Computed values

Crystal & Space group & Case & Theory & Remark & Result & measured \\
\hline
Al$_3$Cu$_2$Rh & Fmm2 & - & PBEsol & - & density of states within about 0.2 eV of the Fermi energy 0.298 states/eV per atom & - \\
ZrGe$_3$O$_8$ & C222 & -1% equibiaxial strain in (100) & PBE & - & strain energy E$_s$ 1.613 meV/atom; mean in-plane stress σ$_∥$ (positive = tensile) -2.161 GPa & - \\
Sn$_3$VS$_7$Se & P3m1 & -1% equibiaxial strain in (0001) & rev-vdW-DF2 & - & density of states within about 0.4 eV of the Fermi energy 0.291 states/eV per atom; spin polarization near the Fermi level 67.59 %; max. atomic spin moment m$_s$ 1.187 Bohr magnetons; strain energy E$_s$ 1.719 meV/atom; mean in-plane stress σ$_∥$ (positive = tensile) -1.328 GPa & - \\
2H-CuInO2 & P63/mmc & - & GLLB-SC & - & calculated E$_{gap}$ 1.57 eV & - \\
Pb2ZrTiO6 & Fm-3m & - & AM05 & - & hole conductivity effective mass (directional harmonic mean) 0.438 m₀ & - \\
GeSi11 & C2 & - & SCAN & doubtful: it includes the strain energy of another functional's geometry & formation energy 0.01 eV atom⁻¹ & - \\
Al$_3$PAs$_2$ & I$\bar{4}$m2 & - & PBE & - & V/N 22.6 Å³/atom & - \\
Ta$_3$Ge$_4$Si$_2$ & C222 & -2% strain applied along the [001] axis & PBEsol & - & V/N 15.1 Å³/atom & - \\
Zr$_3$S$_2$Se$_4$ & - & two-dimensional structure & PBEsol & doubtful & IP 5.76 eV & - \\
ZrTiN2I2 & Pmm2 & - & PBE+D3(BJ) & - & formation energy -1.45 eV atom⁻¹ & - \\
Al$_3$YLa$_2$O$_9$ & P$\bar{3}$m1 & +1.6% [11$\bar{2}$0] uniaxial strain, lateral dimensions fixed & r2SCAN+D3(BJ)-ATM & - & hole conductivity effective mass (directional harmonic mean) 0.879 m₀; strain energy E$_s$ 3.483 meV/atom; σ$_{uniaxial}$ (tensile > 0) 6.521 GPa & - \\
Cr$_3$Mo$_4$TiN$_8$ & P3m1 & external pressure of 8 GPa & PBEsol & - & density of states within about 0.4 eV of the Fermi energy 0.520 states/eV per atom & - \\
SiC & P-6m2 & - & HSE06@PBE & - & calculated lowest direct band-gap energy E$_{dir}$ 3.098 eV & SiC (3C, F-43m): smallest direct gap = 6.0 eV (298 K) \\
InGaNAs & P3m1 & - & PBE & doubtful & mean Fermi velocity ⟨v$_F$⟩ 3.488 10⁵ m/s & - \\
ZrHfGe$_2$O$_8$ & C222 & - & PBE & - & calculated E$_{gap}$ 2.79 eV & - \\
MgGeO$_3$ & Cm & - & PBE & - & first-shell ⟨d⟩ at the Ge site 1.877 angstrom & - \\
GaP & R-3m & - & GW (G₀W₀@PBE) & - & calculated lowest direct band-gap energy E$_{dir}$ 1.875 eV & GaP (F-43m): smallest direct gap = 2.78 eV (E0 end point of the alloy series) \\
CuFe$_5$Se$_6$ & R$\bar{3}$ & - & PW91 & - & density of states within about 0.4 eV of the Fermi energy 0.962 states/eV per atom; spin polarization near the Fermi level -35.29 %; max. atomic spin moment m$_s$ 2.614 Bohr magnetons & - \\
Sc$_2$H$_3$P$_3$O$_9$ & P6$_3$/m & +3.6% equibiaxial strain in (0001) & SevenNet-0 (machine-learned potential) & - & lowest zone-centre optic mode frequency (negative when imaginary) 73.34 1/cm & - \\
Nb$_3$Ta$_3$CN$_5$ & Cm & -0.8% equibiaxial strain in (001) & MACE-MPA-0 (machine-learned potential) & - & V/N 10.8 Å³/atom & - \\
AlBNP & P3m1 & - & HSE06@PBE & - & calculated lowest direct band-gap energy E$_{dir}$ 2.128 eV & - \\
WMnSb$_2$ & P$\bar{3}$m1 & external pressure of 4.5 GPa & PBE & - & max. atomic spin moment m$_s$ 2.807 Bohr magnetons & - \\
Fe$_4$Se$_3$F$_5$ & Cmcm & - & PBEsol & not the ground state & V/N 15.7 Å³/atom & - \\
CoSe & P6$_3$/mmc & - & revPBE & - & density of states within about 0.2 eV of the Fermi energy 0.993 states/eV per atom; mean Fermi velocity ⟨v$_F$⟩ 3.108 10⁵ m/s; spin polarization near the Fermi level 5.02 % & - \\